Simulation summary

r2SCAN meta-GGA run on YNiB (P2₁/c, no. 14), without spin polarization finished: heat of formation = -0.49 eV per atom
r²SCAN+rVV10 run on WSb₂F (P4/nmm, no. 129) finished: calculated density = 9.51 g/cm^3, ΔE vs. competing phases = 709 meV per atom, cohesive energy = 3.86 eV per atom, N(E_F) = 0.63 per eV per atom
derived from the RPA on the spins' coupling (on r²SCAN+U's orbitals) run on LiV₆OF₂₃ (Cm, no. 8) finished: energy gain of the best antiparallel spin arrangement over parallel alignment in the random phase approximation = 41 meV per magnetic atom
r²SCAN+U run on 3R-AgCrO₂ finished: heat of formation = -1.65 eV per atom
HSE06+D3 run on ScSbS₃ (Pnma, no. 62) finished: magnetization M = 0.00 μB/atom
r²SCAN+U+rVV10 run on CuIr₂O₆ (P4₂/mnm, no. 136) finished: max. atomic moment = 0.74 Bohr magnetons, J_s = 0.00 T, modulus of the electron spin polarization P(E_F) = 0.00 %, energy change from FM to the most stable non-FM ordering = -22 meV per magnetic atom
r²SCAN+rVV10 run on BaHgSnTe₄ (Ama2, no. 40) finished: computed E_g (direct) = 0.83 eV
r2SCAN meta-GGA run on ZrSnGe₂ (Pmm2, no. 25) finished: calculated density = 7.20 g/cm^3, ΔE vs. competing phases = 113 meV per atom, cohesive energy = 4.53 eV per atom, N(E_F) = 0.31 per eV per atom
r2SCAN meta-GGA run on Ti₂₁W₂₈C₃₄ (R3, no. 146) finished: computed bandgap = 0.00 eV
r2SCAN meta-GGA run on NbF (C2/m, no. 12) finished: calculated density = 6.49 g/cm^3, ΔE vs. competing phases = 98 meV per atom, cohesive energy = 5.67 eV per atom, N(E_F) = 0.23 per eV per atom
r2SCAN meta-GGA run on Sc2O3 (R-3c) finished: heat of formation = -3.82 eV per atom [measured: Sc2O3 (Ia-3): formation enthalpy = -1908 kJ/mol (298 K, Kubaschewski thermochemical tables)]
r²SCAN+rVV10 run on KNiCoTe₂ (I4̄m2, no. 119) finished: max. atomic moment = 1.87 Bohr magnetons, J_s = 0.00 T, modulus of the electron spin polarization P(E_F) = 0.00 %, energy change from FM to the most stable non-FM ordering = -12 meV per magnetic atom
r2SCAN meta-GGA run on Mg6As (Pm) finished: volume per atom = 22.4 Å3/atom
r2SCAN meta-GGA run on PtSi3 (P4/mbm) finished: calculated density = 7.49 g/cm^3, ΔE vs. competing phases = 195 meV per atom, cohesive energy = 5.07 eV per atom, N(E_F) = 0.18 per eV per atom
r2SCAN meta-GGA run on W5AuBi (P3m1) finished: computed bandgap = 0.00 eV
r2SCAN meta-GGA run on Y₃GeO₇ (C222₁, no. 20) finished: bulk elastic modulus = 160 GPa